Computed values

DFT (PBEsol) run on YGaN2 (space group P-4m2), -2% biaxial strain in the (001) plane finished: volume = 14 Å³ per atom
DFT (PBEsol) run on NaCl-type NaBr, -2% uniaxial strain along [001] finished: volume = 26 Å³ per atom; vs observed: unstrained NaBr (Fm-3m): volume 26.64 Å³/atom (diffraction)
DFT (PBEsol) run on trigonal TiSiC2 (space group P3m1), +2% uniaxial strain along [1-100] finished: volume = 12 Å³ per atom
DFT (PBE) run on trigonal SrZn2Sb2 (space group P-3m1) finished: volume = 28 Å³ per atom; vs observed: volume 27.06 Å³/atom (diffraction)